formula; space group; case; method; computed smallest valence-to-conduction band gap at the same k-point [eV]; expt.
antifluorite Be₂C; -; -; HSE06@PBE; 5.092; -
delta-HAlO₂; Pmn2₁, No. 31; biaxially strained by +3% in the (001) plane; HSE; 7.280; -
CuAu-ordered InGaP2; P-4m2; -; HSE06@PBE; 1.768; InGaP2 (alloy, F-43m): band gap = 1.9 eV (295 K)
antifluorite Li₂Se; Fm3̄m, No. 225; -; HSEsol; 4.313; -
rock salt BaTe; -; biaxially strained by +2% in the (110) plane; HSE06@PBE; 2.527; -
GaAs; -; biaxially strained by -2% in the (001) plane; HSE; 1.507; unstrained GaAs (zincblende, F-43m): band gap = 1.43 eV
rock salt CaS; Fm3̄m, No. 225; at a pressure of 4 GPa; GGA-PBE; 3.079; CaS (NaCl type, Fm-3m) at ambient pressure: smallest direct gap = 5.34 eV (single crystal, 2 K, direct gap at X point)
B₃N₂P; I4̄m2, No. 119; -; GLLB-SC; 2.373; -